First-principles data

Q: What does SOGGA give for Hg3Al3S3IBr2 [P31m]?
A: The volume per atom is 26.9 Å³/atom.

Task: estimate the HSE06 hybrid DFT result for La2Pt [I4/mcm].
Answer: B0 56 GPa

Q: What does PET-OMAD-S (machine-learned potential) give for Ba3PtN [Pm-3m] (remark: without LO-TO splitting)?
A: The highest optical phonon frequency at Γ is 127 cm^-1.

Task: estimate the r2SCAN meta-GGA result for TiS2 [P42/mnm].
Answer: wavenumber of the lowest-lying optical phonon at the Brillouin zone centre (negative if imaginary) 51.77 cm^-1

Q: What does GGA-PBEsol give for Zr4W [I4/m]?
A: The elastic modulus C33 is 196.9 GPa, the elastic modulus C44 is 38.96 GPa, the Poisson's ratio (Hill) is 0.327, the isotropic aggregate VP is 4.287 km s⁻¹, the speed of sound (shear waves, polycrystal) is 2.174 km s⁻¹ and the elastic-constant Debye temperature TD is 264.3 K.

Task: estimate the rev-vdW-DF2 result for CaSn2 [P21/m].
Answer: mean density of states in a window of roughly ±0.4 eV centred on EF 0.561 states/eV per atom

Task: estimate the GGA-PBEsol result for CuAu-ordered GaAs0.5Sb0.5 [P-4m2].
Answer: volume per atom 25.6 Å³/atom

Task: estimate the HSE12s result for Na2TlPSe4 [I-42m] (at 6 GPa).
Answer: calculated band gap Eg 2.55 eV

Q: What does HSE06 hybrid DFT give for CaLaAuGa [F-43m]?
A: The B0 is 55 GPa.

Task: estimate the HSE06 hybrid DFT result for CaHgSe2 [R-3m].
Answer: calculated band gap Eg 1.35 eV

Q: What does GGA-PBEsol give for hexagonal WC (+2.4% uniaxial strain along [0001])?
A: The wavenumber of the lowest-lying optical phonon at the Brillouin zone centre (negative if imaginary) is 539.9 cm^-1.

Task: estimate the PBEsol0 result for monoclinic NiWO4 (-1% biaxial strain in the (001) plane) (remark: not the ground state).
Answer: magnetic moment per atom 0.33 Bohr magnetons per atom

Q: What does PET-OMat-S (machine-learned potential) give for La3Fe6SiGe2 [C2/m]?
A: The ΔHf is -0.30 eV atom⁻¹.

Q: What does HSE06 hybrid DFT give for AgAlSe2 [P42/m] (remark: doubtful: it includes the strain energy of another functional's geometry)?
A: The energy difference ΔE with respect to the P-4m2 phase is 8.13 meV/atom.

Task: estimate the HSE06 hybrid DFT result for ordered Cd0.4Zn0.6O [R3m].
Answer: volume per atom 13.6 Å³/atom

Task: estimate the HSE06 hybrid DFT result for Ca2AgCd [P4/mmm].
Answer: ΔHf -0.28 eV atom⁻¹

Q: What does MACE-MPA-0 (machine-learned potential) give for SrTiIrGa [F-43m]?
A: The wavenumber of the lowest-lying optical phonon at the Brillouin zone centre (negative if imaginary) is 95.49 cm^-1.

Task: estimate the rVV10 result for monoclinic GeAs [C2/m].
Answer: volume per atom 24.6 Å³/atom

Q: What does PET-MAD-S 1.6 (machine-learned potential) give for LaPt4Pd [P-6m2]?
A: The wavenumber of the lowest-lying optical phonon at the Brillouin zone centre (negative if imaginary) is 49.32 cm^-1.

Q: What does PET-OMAD-S (machine-learned potential) give for Sc2SnN [Immm] (remark: doubtful: it relaxed to a cell whose proportions differ from the given one's by over 8%)?
A: The ΔHf is -0.81 eV atom⁻¹.

Task: estimate the SevenNet-0 (machine-learned potential) result for L12 Ni3Fe [Pm-3m] (-3% uniaxial strain along [110]).
Answer: volume per atom 10.9 Å³/atom
As measured, unstrained Ni3Fe (Pm-3m) has a volume of 11.14 Å³/atom (diffraction).

Task: estimate the GGA-PBEsol result for LaYP2 [P4/mmm].
Answer: B0 83 GPa

Q: What does r2SCAN-L give for Ta4AlGe [I422]?
A: The volume per atom is 16.9 Å³/atom.

Task: estimate the vdW-DF3-opt2 result for ZnSe [R3m].
Answer: calculated minimum vertical band gap 1.181 eV
In the lab, ZnSe (F-43m) shows a band gap of 2.8 eV (0 K).